Within HSE06+D3, C5FeO5 (C2/c) (at 2 GPa) is found to have an atomic volume of 14 Å³/atom. When C5FeO5 (C2/c) at ambient pressure is measured, the volume is 16.01 Å³/atom (diffraction).

Ti6O (P-31c) ((0001)-plane biaxial strain: +1%) was studied in r2SCAN-L, where its near-Fermi-level density of states (DOS, window half-width ≈ 0.4 eV) equals 0.842 states/eV per atom.